How well do first-principles methods describe Sm2Sn2O7 (Fd-3m)?

Bulk modulus. Calculations give 185 GPa with r²SCAN. In the lab it is 194 GPa (polycrystal, ultrasonic resonance) and 193.8 GPa (powder, ultrasonic resonance).

Formation energy. Calculations give -2.641 eV/atom with HSE06 and -2.825 eV/atom with r²SCAN. Measurements give -3059 kJ/mol, or -2.882 eV/atom (formation enthalpy, drop solution calorimetry with the oxides' enthalpies).